Computed values

With DFT (LDA), we obtain for GeSi13 (R3m, #160) a hole mass (harmonic mean over directions) of 0.215 m_e.
Calculations on In2Cu2SO3 (Cm, #8) with DFT-r2SCAN yield a calculated smallest direct gap of 0.800 eV.
With DFT-PBEsol, we obtain for Al7N2P4As (R3m) a bulk modulus of 96 GPa.
With DFT-PBEsol, we obtain for ZrAu2Ga (I4/mmm) an elastic Debye temperature of 180.7 K.
Calculations on SnAgTi (F-43m, #216) with DFT-PBEsol (remark: not the ground state) yield a bulk modulus of 100 GPa.
Calculations on MoSSe (Pmn21, #31) with rVV10 yield a volume of 20.3 Å³/atom.
With DFT-PBEsol, we obtain for MoP (molybdenum phosphide) (Fm-3m, #225) a formation energy of -0.05 eV/atom.
Experiment gives BN (hexagonal (layered), P63/mmc) a smallest direct gap of 6.42 eV (film, 300 K, photocurrent excitation spectroscopy). Calculations on zinc-blende boron nitride (uniaxially strained by -1.5% along [111], zero transverse strain) with PBE0-1/3 yield a calculated smallest direct gap of 12.07 eV.
Calculations on Rb3Au2I (Immm) with DFT-HSE06 yield a volume of 47.8 Å³/atom.
Calculations on Ga2Sc2Y3N7 (R-3m, #166) with DFT-PBEsol yield a hole mass (harmonic mean over directions) of 0.604 m_e, a shear modulus (Hill average) of 83.27 GPa, a Young's modulus (Hill average) of 218.0 GPa, an elastic constant C11 of 335.3 GPa and an elastic constant C12 of 137.6 GPa.
Calculations on Y3Ag2AuCu3In3 (Imm2) with DFT-HSE06 yield a density of states within about 0.4 eV of the Fermi level of 0.289 states/eV per atom and an energy of mixing from YAgCuIn and YAuCuIn in the F-43m structure of -0.263 meV/atom.
Calculations on Sn2ZrTe6 (R-3, #148) with DFT (LDA) yield a formation energy of -0.32 eV/atom.
Calculations on Na4HClBr2 (P2/m, #10) with SevenNet-0 (machine-learned potential) yield a volume of 23.5 Å³/atom.
With DFT-PBEsol, we obtain for Mg2CaNAs (P4/mmm, #123) a bulk modulus of 80 GPa.
Calculations on Hg4Mg2SeS5 (Cm, #8) with DFT-PBEsol yield an electron effective mass of 0.09 m_e.
Calculations on Cu2LiY3 (P4/mmm, #123) with LDA (VWN) yield a density of states within about 0.2 eV of the Fermi level of 0.741 states/eV per atom.
With DFT-r2SCAN, we obtain for Ba2NF (R-3m, #166) (at p = 8 GPa) a lowest optical phonon at the zone centre (negative if imaginary) of 76.36 cm⁻¹.
With DFT-r2SCAN, we obtain for TaMg5O6 (C2/m, #12) (remark: doubtful: a missing or small moment may come from starting with too little spin, or none) a density of 5.570 g/cm³, a mean distance to the nearest neighbour of 2.067 Å, a lattice constant a of 5.153 Å, a lattice constant b of 9.500 Å, a lattice constant c of 5.164 Å and a β of the conventional cell of 110.0 °.
With DFT-HSE06, we obtain for NaZn4As3 (R-3m) (remark: doubtful: it includes the strain energy of another functional's geometry) a formation energy of -0.36 eV/atom.
Measurements on InCu4Mg (F-43m) find a = 7.059 Å (diffraction). With DFT-r2SCAN, we obtain for InCu4Mg (F-43m, #216) a lattice constant a of 6.984 Å, a density of 7.668 g/cm³ and a mean distance to the nearest neighbour of 2.608 Å.
With PET-OMAD-S (machine-learned potential), we obtain for Y2ZrN3 (P-3m1) (at 8 GPa) (remark: without LO-TO splitting) a highest zone-center phonon of 544 cm-1.
With rev-vdW-DF2, we obtain for Ga2Al4P3As3 (P3m1) (remark: doubtful: it includes the strain energy of another functional's geometry) a formation energy of -0.48 eV/atom.
Calculations on Cr6O (P-31m, #162) with DFT-HSE06 yield a formation energy of 0.95 eV/atom.
Calculations on VHf4S6Se4 (P3m1, #156) with PBEsol+SOC yield a density of states within about 0.4 eV of the Fermi level of 0.238 states/eV per atom, a largest spin moment on one atom of 1.242 μB and a largest orbital moment on one atom, in size of 0.019 μB.